r2SCAN meta-GGA gives ordered Sn₀.₁Si₀.₄Ge₀.₅ [Imm2, orthorhombic] ((001)-plane biaxial strain: -2%) a volume of 22 Å³/atom. DFT (PBE) predicts that Ca2Cr15Ga2 [R-3m] has a heat of formation of 0.4 eV atom⁻¹. r2SCAN+rVV10 predicts that strontium iron hafnium oxide (SrFe₂HfO₆) [P4/mmm, tetragonal] has a net magnetic moment μ of 0.7 Bohr magnetons per atom. DFT-LDA gives B₂Al₂N₃P [Pmm2, orthorhombic] a heat of formation of -0.9 eV atom⁻¹. DFT (PBEsol) predicts that the Ru-Cu-Al compound RuCu₂Al [Fm3̄m, cubic] has a mass density of 8.435 g/cm^3, an average distance from each atom to its closest neighbor of 2.536 Å, a lattice constant a of 5.857 Å and a mean bond length between the Cu site and its 8 nearest neighbours of 2.536 Å. DFT (PBEsol) gives the Ni-Al compound NiAl₂ [P3̄m1, trigonal] (+1.5% biaxial strain parallel to (0001), zero out-of-plane strain) a lowest optical phonon frequency at Γ (imaginary shown as negative) of 166.3 cm-1. r2SCAN+rVV10 gives ruthenium nickel germanide (RuNiGe₂) [Pmn2₁, orthorhombic] (remark: doubtful: it includes the strain energy of another functional's geometry) a heat of formation of -0.3 eV atom⁻¹. DFT (PBEsol) predicts that the Pb-Cu-In compound Pb₂CuIn [P4/mmm, tetragonal] (in the Pt₂CuIn lattice) has a bulk modulus of 380 GPa. PBE+D3(BJ) gives hafnium platinum sulfide (HfPtS₄) [P2/m, monoclinic] (-4.5% axial strain in the [001] direction) (remark: doubtful) an electron effective mass of 0.42 m_0. HSE06 hybrid DFT predicts that lithium gold oxide (Li₃AuO₃) [P4₂/mnm, tetragonal] has a computed bandgap energy of 3.5 eV. PET-OMat-S (machine-learned potential) gives ordered Sn₀.₁Si₀.₉ [Imm2, orthorhombic] a lowest optical phonon frequency at Γ (imaginary shown as negative) of 76.10 cm-1. r2SCAN+D4 gives tetragonal BiOBr [P4/nmm] (+1.5% uniaxial strain along [100]) (remark: doubtful) a directionally averaged hole effective mass (harmonic mean) of 1.068 m_0. DFT-LDA predicts that tin molybdenum oxide (SnMoO₅) [P2₁/m, monoclinic] ((001)-plane biaxial strain: +0.8%) (remark: doubtful: the k-points may have missed a band edge, or a crossing of bands) has an electron effective mass of 2.88 m_0. DFT (PBE) gives SiTeI₂ [C2/m, monoclinic] (remark: doubtful: it includes the strain energy of another functional's geometry) a heat of formation of 0.0 eV atom⁻¹. DFT-LDA predicts that Hg2FI [I4mm] (remark: doubtful: it includes the strain energy of another functional's geometry) has a heat of formation of -0.8 eV atom⁻¹. DFT (PBEsol) predicts that silver sodium nitride (AgNa₂N) [P4/mmm, tetragonal] has a heat of formation of 0.2 eV atom⁻¹. DFT-LDA gives In2NP [P-3m1] a volume of 16 Å³/atom. GFN1-xTB (tight binding) gives tin lead silicide (Sn₂PbSi₅) [Cmm2, orthorhombic] ((001)-plane biaxial strain: +1%) a volume of 26 Å³/atom. MS2 predicts that rocksalt silicon carbide [Fm3̄m, cubic] has a mean density of states in a window of roughly ±0.2 eV centred on EF of 0.111 states/eV per atom. SevenNet-0 (machine-learned potential) predicts that Ca₂LaGeP [P4mm, tetragonal] (remark: doubtful: it relaxed to a cell whose proportions differ from the given one's by over 8%) has a c44 of 2.17 GPa and a Poisson's ratio from the Hill-averaged bulk and shear moduli of 0.390. r2SCAN meta-GGA predicts that barium zirconium tin oxide (Ba₃Zr₂SnO₉) [P4/mmm, tetragonal] (remark: doubtful: it includes the strain energy of another functional's geometry) has a heat of formation of -3.2 eV atom⁻¹. Stillinger-Weber (force field) gives Cd2Hg2SeTe3 [R3m] (+0.75% biaxial strain in the (0001) plane) an E_strain of 0.893 meV atom⁻¹ and a mean biaxial stress (tension positive) of 0.591 GPa. DFT (PBE) gives strontium zirconium titanium oxide (Sr₂ZrTiO₆) [I4/m, tetragonal] a lattice constant a of 5.682 Å, a length of lattice vector c of 8.157 Å, a mass density of 5.175 g/cm^3, an average distance from each atom to its closest neighbor of 2.122 Å, a shortest center-to-vertex distance in the Zr coordination polyhedron of 2.095 Å and a distance from Zr to its farthest first-shell neighbor of 2.098 Å. DFT (PBEsol) gives rocksalt magnesium sulphide [Fm3̄m, cubic] (+2% biaxial strain parallel to (001), zero out-of-plane strain) an electron effective mass of 0.35 m_0. PBEsol+D3(BJ) gives tin zinc telluride (SnZnTe₂) [R3̄m, rhombohedral] (external pressure of 4 GPa) a mean density of states in a window of roughly ±0.2 eV centred on EF of 0.322 states/eV per atom and a Fermi-surface average of vF of 8.844 10⁵ m/s. DFT (PBE) gives face-centered cubic niobium metal a lattice constant a of 4.210 Å, a mass density of 8.271 g/cm^3, an average distance from each atom to its closest neighbor of 2.977 Å and a shortest interatomic distance involving Nb of 2.977 Å. Experiment gives Nb (bcc, Im-3m) a density of 8.58 g/cm³. PBE+U gives Gd3Co2Sn7 [P-1] a heat of formation of -0.4 eV atom⁻¹. PBE+D3(BJ) gives TiReS₂Te₂ [P6̄m2, hexagonal] a heat of formation of -0.6 eV atom⁻¹. MACE-MPA-0 (machine-learned potential) gives SrNi2Ag3 [P6/mmm] (+0.5% biaxial strain in the (0001) plane) an E_strain of 0.302 meV atom⁻¹ and a mean biaxial stress (tension positive) of 0.495 GPa. DFT (PBEsol) predicts that Ce₃TaO₆Cl₃ [P6₃/m, hexagonal] has a lattice constant a of 9.162 Å, a length of lattice vector c of 5.337 Å, a mass density of 6.880 g/cm^3, an average distance from each atom to its closest neighbor of 2.287 Å, a shortest center-to-vertex distance in the Ce coordination polyhedron of 2.321 Å and a distance from Ce to its farthest first-shell neighbor of 2.572 Å. When it is measured, a = 9.317, c = 5.356 Å (diffraction). r2SCAN0 predicts that NiO2 [Fd-3m] has a computed bandgap energy of 3.6 eV. CHGNet 0.3.0+D3(BJ) (machine-learned potential) gives W3MoS8 [P-6m2] (+1.5% biaxial strain in the (0001) plane) a volume of 18 Å³/atom.